Calculated properties

According to PBE, Rb2Mn7S8 in C222 has a calculated band gap of 0.80 eV.
At the r2SCANh level, trigonal B2La7N9 in P3, no. 143 shows a calculated band gap of 1.45 eV.
At the evGW0 level, tetragonal BCuS2 in I-42d, no. 122 shows a calculated band gap of 2.68 eV. Experimentally, it has an optical gap of 3.61 eV (at an unstated temperature, by diffuse reflectance, on a powder).
According to HSE06, monoclinic Ag2S3Te in Cc, no. 9 has a calculated band gap of 1.98 eV.
At the HSE06 level, orthorhombic strontium hafnium oxide in Imma, no. 74 shows a calculated band gap of 5.64 eV. Experimentally, SrHfO3 (cubic perovskite, Pm-3m) has a band gap of 6.1 eV.
According to HSE06, hexagonal erbium trichloride in P6_3/m, no. 176 (remark: 4f levels left out) has a calculated band gap of 5.11 eV.
At the r2SCAN0 level, rhombohedral CaF6Sn in R-3, no. 148 shows a calculated band gap of 9.66 eV.
According to r2SCAN, tetragonal FeNiO6Sr2 in P4/mmm, no. 123 has a calculated band gap of 0.00 eV.
According to HSE06, tetragonal mercury monobromide in I4/mmm, no. 139 has a calculated band gap of 2.73 eV.
According to HSE06, CsZn4As3 in P4/mmm has a calculated band gap of 0.59 eV.
At the GW (G0W0@r2SCAN) level, tetragonal AlCdGaTe4 in I-4, no. 82 (start: r²SCAN) shows a calculated band gap of 2.61 eV.
According to r2SCANh, trigonal CuTe2Y in P3m1, no. 156 has a calculated band gap of 1.32 eV. As measured, CuTe2Y (low-temperature trigonal, P-3m1) has a band gap of 0.6 eV (ceramic).
According to optB86b-vdW, tetragonal potassium yttrium tetrafluoride in I4_1/amd, no. 141 has a calculated band gap of 7.09 eV.
According to r2SCAN+rVV10, orthorhombic I2O2Sr2Zn in Cmce, no. 64 has a calculated band gap of 2.60 eV.
According to r2SCAN, tetragonal AlLiMnSb2 in P-4m2, no. 115 has a calculated band gap of 1.12 eV.
According to HSE06, tetragonal AuBa2Bi in I4/mmm, no. 139 has a calculated band gap of 0.27 eV.